Calculated properties

crystal; space group; theory; atomic volume [Å^3/atom]; observed
Zr2TiN3; P2/m; PBE; 11; -
rhombohedral Ce₂CdSnO₆; R3; PBE; 16; -
rhombohedral AgAsSe₂; R3̄m; PBEsol; 21; volume 22.54 Å³/atom (diffraction)
monoclinic indium sesquioxide; C2/m; CHGNet 0.3.0 (machine-learned potential); 14; In2O3 (R-3c): volume 12.61 Å³/atom (diffraction)